Simulation summary

| crystal | space group | system | method | remark | result | expt. |
|---|---|---|---|---|---|---|
| HfZr | R-3m | neutral Hf-on-Zr antisite, 32-atom cell | PBEsol | - | mean outward shift of the defect site's first shell of neighbours -0.013 Å; largest shift of a host atom 0.014 Å | - |
| MgZnO2 | Pmmn, no. 59 | - | MACE-MPA-0 (machine-learned potential) | - | energy of formation -2.14 eV/atom | - |
| zinc-blende aluminum phosphide | - | - | LDA | - | volume 20.2 Å³/atom | - |
| Cd5STe4(11-20) surface | R3m, no. 160 | thickness t = 4.5 Å | PBEsol | - | electron affinity 3.49 eV | - |
| HfZrGe2O8 | I-4, no. 82 | neutral Ge vacancy (VGe) (site 1 of 2), relative to the pure elements, supercell of 24 atoms | SevenNet-0 (machine-learned potential) | - | defect formation energy 10.89 eV | - |
| IrPdGe | P4/nmm, no. 129 | Au atom occupying a Pd lattice site (AuPd), 1 out of 8 | PBE | - | substitution energy 0.38 eV | - |
| Ga2Al3As5(100) surface | I-4m2, no. 119 | thickness t = 4.1 Å | PBE | - | electron affinity 3.71 eV | - |
| Ge7Sn | P3m1 | neutral Sn vacancy, under +3% of biaxial strain in the (0001) plane, 32-atom cell, Sn-rich | PBEsol | - | defect formation energy 2.18 eV | - |
| Mn4Sb3As | P-6m2 | - | PBE | - | density of states within about 0.4 eV of the Fermi level 0.666 states/eV per atom; spin polarisation near the Fermi level -15.65 %; largest spin moment on one atom 3.257 μB | - |
| Zr3Ga2 | P4/mbm | (100) surface, 3.6 Å film | PBE | - | work function 3.38 eV | - |
| Co4SiGe | Pmc2_1, no. 26 | - | rSCAN | - | density of states within about 0.4 eV of the Fermi level 0.661 states/eV per atom; spin polarisation near the Fermi level -39.36 %; largest spin moment on one atom 1.066 μB | - |
| HfGeSi4N8 | I-4, no. 82 | - | PBE | - | volume 11.0 Å³/atom | - |
| B1 zirconium nitride | - | C atom occupying a N lattice site (CN), 25% C substitution | PBE | - | lattice constant a 4.613 Å; mean distance from the doped site to its 6 nearest neighbours 2.307 Å; change in volume per atom 1.915 % | - |
| L21 LuAu2In | - | Al atom occupying an In lattice site (AlIn), 25% Al substitution | r²SCAN | - | density of states within about 0.4 eV of the Fermi level 0.343 states/eV per atom | - |
| NbW3 | Cmmm | - | PBEsol | - | volume 16.1 Å³/atom | - |
| MgZn4O5 | R3m | neutral O vacancy (site 4 of 5), 30-atom cell | HSE06@PBE | - | calculated widest gap near the Fermi level 2.192 eV; calculated gap between filled and empty levels 2.192 eV | Mg0.2Zn0.8O (wurtzite, P63mc): band gap = 3.58 eV (film, 300 K, UV-Vis transmittance and reflectance) |
| Ni3Fe | I4/mmm | (100) surface, 7.0 Å film | PBEsol | - | work function 4.81 eV | - |
| Ta2CSe | Imm2, no. 44 | - | r²SCAN | doubtful: it includes the strain energy of another functional's geometry | energy of formation -0.43 eV/atom | - |
| HfZrO4 | Cmmm | (100) surface, 10.2 Å film | r²SCAN | - | electron affinity 4.29 eV | - |
| Pb3S2Se | Immm, no. 71 | neutral Pb-on-Se antisite (PbSe), 30-atom supercell | PBEsol | - | mean outward shift of the defect site's first shell of neighbours 0.038 Å; largest shift of a host atom 0.084 Å | - |
| TiO | P-62m | (10-11) surface, 9.5 Å film | PBEsol | - | density of states within about 0.2 eV of the Fermi level 0.456 states/eV per atom | - |
| SnGeSe4 | C2/m, no. 12 | two-dimensional (2D) nanosheet, number of layers: 2 | PBE+D3(BJ) | - | mean distance to the nearest neighbour 2.612 Å; height between the outermost atoms 9.081 Å; mean spacing of the layers 5.943 Å | - |
| rutile molybdenum dioxide | P4_2/mnm, no. 136 | - | PBEsol | - | volume 10.8 Å³/atom | volume = 11.02 Å³/atom (diffraction) |
| SnSi3 | Fmm2 | (010) surface, 9.6 Å film, hydrogen-capped | HSE06@PBE | - | ionization energy 4.79 eV | - |
| Ga3AlAs4(010) surface | Cm, no. 8 | thickness t = 10.2 Å | PBE | - | electron affinity 3.91 eV | - |
| orthorhombic molybdenum tetraboride | #71 | Zn-on-B substitution, 1 in 20 | PBEsol | - | density of states within about 0.4 eV of the Fermi level 0.149 states/eV per atom | - |
| Mg6Al2ScGaO12 | Pm, no. 6 | - | RPBE | doubtful: it includes the strain energy of another functional's geometry | energy of mixing from Mg3AlGaO6 and Mg3AlScO6 in the R3m structure -1.136 meV/atom | - |
| LiMg3Ag4 | Im-3m | - | PBEsol | doubtful: it includes the strain energy of another functional's geometry | energy of mixing from MgAg and LiAg in the Pm-3m structure -2.700 meV/atom | - |
| minrecordite (CaZnC2O6) | - | - | PBE | - | volume 11.1 Å³/atom | - |
| Sc2GaAlO6 | R3, no. 146 | - | PBEsol | - | lattice constant a 5.103 Å; lattice constant c 13.74 Å | - |
| w-boron nitride(11-20) surface | - | thickness t = 5.1 Å | r²SCAN | - | electron affinity 2.28 eV | BN (cubic, F-43m): electron affinity = -0.3 eV |
| NbMoN2 | P-6m2 | (11-20) surface, 4.3 Å film | PBEsol | - | surface energy 2.68 J/m2 | - |